{"compound": "Tl3AsS4", "space_group": "Pnma", "method": "DFT-r2SCAN", "energy required to separate the solid into free neutral atoms [eV per atom]": 2.99}
{"compound": "TmFeO3", "space_group": "Pnma", "method": "r2SCAN0", "remark": "in its own antiferromagnetic order; 4f moments left out", "total magnetic moment per atom [Bohr magnetons per atom]": 0.0}
{"compound": "triclinic CuWO4", "space_group": "P-1", "method": "revPBE+D3", "polycrystalline shear modulus G [GPa]": 52.3, "tensile modulus (isotropic) [GPa]": 134, "Poisson coefficient ν in the isotropic approximation": 0.286, "C11 [GPa]": 170, "C12 [GPa]": 96.4, "C13 [GPa]": 92.8}
{"compound": "DyCuGe", "space_group": "P63mc", "method": "revPBE+D3", "sound velocity, longitudinal [km s⁻¹]": 4.62, "S-wave velocity VS [km s⁻¹]": 2.77, "Debye temperature (ΘD) [K]": 347}
{"compound": "chalcopyrite CuAlS2", "experimental value": "bulk modulus 94 GPa (chalcopyrite)", "method": "PBEsol, Reuss's bound at 300 K, on the crystal relaxed again in that", "bulk elastic modulus [GPa]": 88}
{"compound": "β-AgI", "space_group": "P63mc", "experimental value": "C33 35.4 GPa (β, single crystal, 298 K, constant electric field), C44 3.73 GPa (β, single crystal, 298 K, constant electric field), C66 3.99 GPa (wurtzite, 298 K)", "method": "PBE0", "C33 [GPa]": 38.2, "C44 [GPa]": 4.9, "C66 [GPa]": 5.3}
{"compound": "chalcopyrite ZnSiAs2", "experimental value": "formation enthalpy -92.9 kJ/mol", "method": "revPBE+D3", "formation energy [eV per atom]": -0.1}
{"compound": "ZnO", "experimental value": "zone-centre LO phonon 72 meV, or 581 cm⁻¹ (approximate)", "method": "r2SCAN+rVV10", "remark": "the highest of several in any direction", "zone-centre longitudinal optic mode frequency [1/cm]": 573}
{"compound": "marcasite-type FeSe2", "method": "r2SCANh", "total magnetic moment per atom [Bohr magnetons per atom]": 0.0}
{"compound": "CeN", "space_group": "Fm-3m", "method": "r2SCAN+D3", "total magnetic moment per atom [Bohr magnetons per atom]": 0.3}
{"compound": "FeGa3", "space_group": "P42/mnm", "system": "on the r2SCAN structure", "method": "mTASK", "calculated direct gap Eg^dir [eV]": 1.07}
{"compound": "NbS2Cl2", "space_group": "C2/m", "experimental value": "a = 6.278, b = 11.091, c = 6.693 Å (crystal structure determination, on the paper's own axes)", "method": "DFT-r2SCAN", "a [Å]": 6.316, "b [Å]": 11.147, "unit cell dimension c [Å]": 7.000, "β [°]": 110.61}
{"compound": "8H hexagonal perovskite LiBa4Ta3O12", "experimental value": "LiBa4Ta3O12 (8H): static permittivity 28 (polycrystal, 298 K)", "method": "RPBE", "static dielectric constant κ": 70}
{"compound": "KFeO2", "space_group": "Pbca", "experimental value": "ordered moment 3.91 μB (for Fe)", "method": "r2SCANh", "spin moment per Fe atom [Bohr magnetons]": 3.66}
{"compound": "NaMnF3", "space_group": "Pnma", "method": "PBE+U", "bulk elastic modulus [GPa]": 58}
{"compound": "NdIr2", "space_group": "Fd-3m", "experimental value": "volume 18.33 Å³/atom (diffraction)", "method": "AM05", "atomic volume [A^3/atom]": 18}
{"compound": "zincblende ZnS", "experimental value": "C44 46.13 GPa (sphalerite, 298 K)", "method": "DFT-HSE06", "C33 [GPa]": 103, "C44 [GPa]": 48.5, "C66 [GPa]": 48.5}
{"compound": "CsAg5Te3", "space_group": "P42/mnm", "experimental value": "volume 27.51 Å³/atom (diffraction)", "method": "MS2", "atomic volume [A^3/atom]": 27}
{"compound": "alpha-CoI2", "space_group": "P-3m1", "experimental value": "formation enthalpy -88.7 kJ/mol (298 K)", "method": "DFT-HSE06", "formation energy [eV per atom]": -0.6}
{"compound": "L12 ScAl3", "experimental value": "a = 4.103 Å (L12 ordered cubic, 300 K)", "method": "r2SCAN0", "a [Å]": 4.079}
{"compound": "zircon-type TmPO4", "experimental value": "Young's modulus 162 GPa (polycrystal, 98% dense), Poisson's ratio 0.303 (polycrystal, 98% dense)", "method": "r2SCANh", "polycrystalline shear modulus G [GPa]": 77.5, "tensile modulus (isotropic) [GPa]": 201, "Poisson coefficient ν in the isotropic approximation": 0.300, "C11 [GPa]": 315, "C12 [GPa]": 34.8, "C13 [GPa]": 109}
{"compound": "BaSn2S5", "space_group": "Pccn", "method": "DFT-HSE06", "formation energy [eV per atom]": -0.9}
{"compound": "xenotime YPO4", "space_group": "I41/amd", "experimental value": "optical gap 8.55 eV (powder, 7 K, exciton peak in VUV luminescence excitation spectrum)", "method": "r2SCAN+D4", "calculated VBM–CBM gap [eV]": 6.6}
{"compound": "CsTbCdSe3", "space_group": "Cmcm", "system": "on the r2SCAN+rVV10 structure", "experimental value": "band gap 2.6 eV (single crystal, (001) face)", "method": "DD-RSH-CAM", "remark": "4f levels left out", "calculated VBM–CBM gap [eV]": 3.7}
{"compound": "cubic PbF2", "experimental value": "formation enthalpy -675.99 kJ/mol (β, 298.15 K)", "method": "revPBE+D3", "formation energy [eV per atom]": -2.3}
{"compound": "alpha-Zr", "space_group": "P63/mmc", "experimental value": "Debye temperature 290 K (calorimetric, low-temperature limit)", "method": "B3LYP", "Debye temperature (ΘD) [K]": 322}
{"compound": "orthorhombic perovskite NaOsO3", "method": "DFT (LDA)", "formation energy [eV per atom]": -1.6}
{"compound": "crocoite (PbCrO4)", "experimental value": "b = 7.41, c = 6.779 Å (monazite-type monoclinic, 300 K, P21/n setting, powder XRD, on the paper's own axes)", "method": "DFT-PBE", "a [Å]": 6.914, "b [Å]": 7.640, "unit cell dimension c [Å]": 8.833, "β [°]": 126.58}
{"compound": "tetragonal GdC2", "method": "AM05", "remark": "in its own antiferromagnetic order", "total magnetic moment per atom [Bohr magnetons per atom]": 0.0}
{"compound": "zincblende CuCl", "space_group": "F-43m", "experimental value": "zone-centre TO phonon 165 cm⁻¹ (γ)", "method": "RPBE", "long-wavelength transverse optical (TO) phonon frequency [1/cm]": 98.0}
{"compound": "BaCuB2O5", "space_group": "C2", "method": "BLYP", "remark": "of the electrons alone, at long wavelengths", "RI": 1.97, "Δn": 0.553}
{"compound": "hexagonal close-packed Y", "experimental value": "bulk modulus 41.2 GPa (298 K)", "method": "DFT (LDA)", "bulk elastic modulus [GPa]": 44}